Calculated properties

| Crystal | Space group | System | lab value | Method | Result |
|---|---|---|---|---|---|
| BeZnTe2 | R3m | -1.2% biaxial strain in the (0001) plane | - | DFT (r2SCAN) | E_strained − E_unstrained 2.814 meV atom⁻¹; mean in-plane normal stress in the tension-positive convention -1.493 GPa |
| Hf2SbS | R3m, no. 160 | - | - | hybrid DFT (HSE06) | calculated electronic band gap 0.0 eV |
| Sn2AgMgSr | I-4m2, no. 119 | - | - | DFT (PBEsol) | DOS within ~0.2 eV of EF 0.222 states/eV per atom; VRH shear modulus G 25.00 GPa; Young's modulus (Voigt–Reuss–Hill average) 64.30 GPa; second-order elastic constant C11 81.56 GPa; second-order elastic constant C12 29.26 GPa; second-order elastic constant C13 33.71 GPa |
| Cd4MgS2Se3 | R3m, no. 160 | -3% uniaxial strain along [0001] | - | DFT (r2SCAN) | average volume per atom 27 Å³ per atom |
| RuCo2Ga | Fm-3m | on the lattice of FeCo2Ga | - | r2SCAN+SOC | calculated electronic band gap 0.0 eV |
| Al2GaN2P | P3m1, no. 156 | -2.25% uniaxial strain along [11-20] | - | SCAN | DOS within ~0.2 eV of EF 0.065 states/eV per atom |
| Al4Ga2ZnLa | P4/mmm, no. 123 | - | - | DFT (PBEsol) | minimum optical phonon frequency ω_min at the Γ point (imaginary modes negative) 66.89 cm⁻¹; e-ph resistivity at room temperature (I ∥ ab) 14.79 micro-ohm cm; e-ph resistivity at room temperature (I ∥ c) 35.56 micro-ohm cm; λep 0.328; 300 K electron mean free path 10.59 nm |
| Ti2N | Pnnm, no. 58 | on the lattice of Zr2N | - | DFT (LDA) | DOS within ~0.2 eV of EF 0.665 states/eV per atom |
| B33 TiNi | - | -1% biaxial strain in the (001) plane | unstrained TiNi (P21/m): volume 13.64 Å³/atom (diffraction) | DFT (LDA) | average volume per atom 13 Å³ per atom |
| AlSc2Si2 | Immm, no. 71 | - | - | r2SCAN+SOC | DOS within ~0.2 eV of EF 0.471 states/eV per atom |
| AlScLa2O6 | P-6m2, no. 187 | - | - | DFT (r2SCAN) | average volume per atom 18 Å³ per atom |
| MoW2Ta2 | I4mm, no. 107 | - | - | HISS+SOC | calculated electronic band gap 0.0 eV |